{"formula": "cubic VHf3", "sg": "Fm-3m", "xc": "MS2", "N(E) within ~0.4 eV of EF [states/eV per atom]": 1.329, "spin polarisation of the electronic states near the Fermi level [%]": -13.89, "largest atomic spin magnetic moment [Bohr magnetons]": 1.860}
{"formula": "CaS2O6", "case": "Na_Ca defect in a sheet, 1 out of 4", "xc": "DFT (LDA)", "remark": "doubtful: it includes the strain energy of another functional's geometry", "substitutional energy [eV]": 5.61}
{"formula": "orthorhombic WRuO5", "sg": "Pmma", "xc": "DFT (PBEsol)", "enthalpy of formation [eV per atom]": -1.62}
{"formula": "orthorhombic Pd2PtFe3(110) surface", "sg": "Pmmm", "case": "8.7 Å thick", "xc": "DFT (r2SCAN)", "remark": "doubtful: it includes the strain energy of another functional's geometry", "E_surf [J m-2]": 1.82}
{"formula": "Sc4Ni2GaGe4", "sg": "C2/m", "case": "(110) surface, 7.6 Å film", "xc": "HSE12s", "calculated bandgap [eV]": 0.00}
{"formula": "PtAgCu5Al", "sg": "R3m", "case": "(11-20) surface, 6.2 Å film", "xc": "hybrid DFT (HSE06)", "remark": "doubtful: it includes the strain energy of another functional's geometry", "E_surf [J m-2]": 1.26}
{"formula": "ZrBi", "sg": "P4/nmm", "case": "(101) surface, 13.4 Å film", "xc": "rMS-RPBEl", "vacuum work function [eV]": 3.22}
{"formula": "trigonal Pd2PtCo3", "sg": "P3m1", "xc": "DFT (PBEsol)", "N(E) within ~0.4 eV of EF [states/eV per atom]": 1.093, "spin polarisation of the electronic states near the Fermi level [%]": -58.81, "Voigt–Reuss–Hill shear modulus [GPa]": 104.0, "isotropic Young's modulus in the Voigt–Reuss–Hill (VRH) scheme [GPa]": 271.0, "elastic stiffness constant C11 [GPa]": 402.6, "elastic stiffness constant C12 [GPa]": 156.6}
{"formula": "tetragonal ZrNi2Ge2", "sg": "P4/nmm", "case": "Al_Ge defect (5-fold site), 1 out of 16", "xc": "DFT (PBEsol)", "substitutional energy [eV]": 0.61}
{"formula": "Li2RaSiS4", "sg": "I-42m", "case": "neutral S-on-Si antisite, 32-atom cell", "xc": "DFT (r2SCAN)", "average displacement of first-nearest-neighbor atoms away from the defect site [Å]": 0.146, "largest atomic shift in the host crystal [Å]": 0.152}
{"formula": "monoclinic Bi2CaO4", "sg": "C2/m", "xc": "hybrid DFT (HSE06)", "a [Å]": 11.32, "cell parameter along the b axis [Å]": 3.510, "lattice constant c [Å]": 6.678, "mass density [g/cm3]": 7.071, "average nearest-neighbor distance ⟨dNN⟩ [Å]": 2.172, "lattice parameter β (conventional cell) [°]": 112.5}
{"formula": "tetragonal Co2BaB2", "sg": "I4/mmm", "xc": "MACE-MPA-0 (machine-learned potential)", "enthalpy of formation [eV per atom]": -0.23}
{"formula": "hexagonal ordered W0.25Mo0.75Se2", "sg": "P-6m2", "case": "P_Se defect (site 3 of 4), 12.5% P-doped", "xc": "DD-r²SCANH", "calculated E_LUMO − E_HOMO [eV]": 0.000}
{"formula": "orthorhombic ZrAgYS4", "sg": "Imma", "case": "I_S defect (next to 1 Ag, 2 Y and 1 Zr), 1 out of 16", "xc": "SevenNet-l3i5 (machine-learned potential)", "substitutional energy [eV]": 0.57}
{"formula": "Hf4ZrSe6Te4", "sg": "P3m1", "case": "Sb substituting for Te (site 2 of 4), 1 in 12", "xc": "rVV10", "substitutional energy [eV]": 1.36}
{"formula": "trigonal Cs3H2F", "sg": "P-3m1", "case": "V_Cs× defect (next to 6 H), simulation box of 24 atoms", "xc": "DFT (LDA)", "net μ_spin per cell [Bohr magnetons]": 0.995, "largest atomic spin magnetic moment [Bohr magnetons]": 0.036}
{"formula": "tetragonal Rh2KAs2", "sg": "I4/mmm", "xc": "hybrid DFT (HSE06)", "remark": "doubtful: it includes the strain energy of another functional's geometry", "enthalpy of formation [eV per atom]": -0.76}
{"formula": "monoclinic CuF3", "sg": "C2/m", "xc": "HISS", "largest atomic spin magnetic moment [Bohr magnetons]": 1.334}
{"formula": "orthorhombic Rh5Ge3(100) surface", "sg": "Pbam", "case": "8.1 Å thick", "xc": "SevenNet-0 (machine-learned potential)", "E_surf [J m-2]": 1.51}
{"formula": "monoclinic Al2TiBr8", "sg": "C2/c", "xc": "r²SCAN+D3(BJ)", "a [Å]": 18.17, "cell parameter along the b axis [Å]": 7.940, "lattice constant c [Å]": 12.45}
{"formula": "Co3Pt2Pd2Ni", "sg": "P-4m2", "xc": "DFT (r2SCAN)", "a [Å]": 3.824, "lattice constant c [Å]": 7.226}
{"formula": "anatase TiO2", "sg": "I41/amd", "case": "Ge_O defect, 1 out of 20", "xc": "hybrid DFT (HSE06)", "calculated width of the largest electronic gap close to EF [eV]": 2.217, "calculated E_LUMO − E_HOMO [eV]": 1.235, "measured": "undoped TiO2 (anatase, I41/amd): band gap = 3.2 eV"}
{"formula": "tetragonal Ag4Pd5(100) surface", "sg": "I4/mmm", "case": "8.4 Å thick", "xc": "hybrid DFT (HSE06)", "remark": "doubtful: it includes the strain energy of another functional's geometry", "E_surf [J m-2]": 1.39}
{"formula": "trigonal Ni2CoFe(11-20) surface", "sg": "P-3m1", "case": "7.4 Å thick", "xc": "DFT (r2SCAN)", "vacuum work function [eV]": 4.22}